Simulation summary

ordered Cd$_{0.25}$Hg$_{0.25}$Zn$_{0.5}$S (P3m1) was studied in PBE, where its volume equals 23 Å³/atom. Measurements on TaS2 (P63/mmc) find a volume of 19.18 Å³/atom (diffraction). 2H-tantalum(IV) sulfide (P6$_3$/mmc) was studied in LDA, where its volume equals 18 Å³/atom. Within PBEsol, titanium molybdenum silicide (TiMoSi$_4$) (Amm2) (+0.8% axial strain in the [100] direction) is found to have a volume of 14 Å³/atom. As measured, unstrained YAsO4 (I41/amd) has a volume of 12.40 Å³/atom (diffraction). Within PET-MAD-S 1.6+D3(BJ) (machine-learned potential), chernovite (yttrium arsenate) (+1.6% axial strain in the [100] direction) is found to have a volume of 13 Å³/atom. Ti8BiO7 (Cmmm) was studied in PBE, where its volume equals 13 Å³/atom. Within PET-OMAD-S (machine-learned potential), molybdenum antimonide (Mo$_3$Sb$_2$) (R$\bar{3}$m) (P = 6 GPa) is found to have a volume of 18 Å³/atom. ordered Hf$_{0.25}$Zr$_{0.75}$O$_2$ (P$\bar{4}$m2) was studied in rev-vdW-DF2, where its volume equals 11 Å³/atom. Within SevenNet-0 (machine-learned potential), barium tin titanium oxide (Ba$_2$SnTiO$_6$) (P4/mmm) is found to have a volume of 14 Å³/atom. Within PBE, hafnium vanadium oxide (HfVO$_4$) (Cmmm) (+1.6% axial strain in the [100] direction) is found to have a volume of 12 Å³/atom. Within r2SCAN, CO$_2$Ti$_2$ (I$\bar{4}$m2) (+3% axial strain in the [100] direction) is found to have a volume of 13 Å³/atom. Within PET-OMat-S (machine-learned potential), BN$_2$Sc (R3m) is found to have a volume of 10 Å³/atom. Experiment gives Sb2S3 (Pnma) a volume of 24.37 Å³/atom (diffraction). Within PBE+D3(BJ), antimony sulfide (Pnma) is found to have a volume of 23 Å³/atom.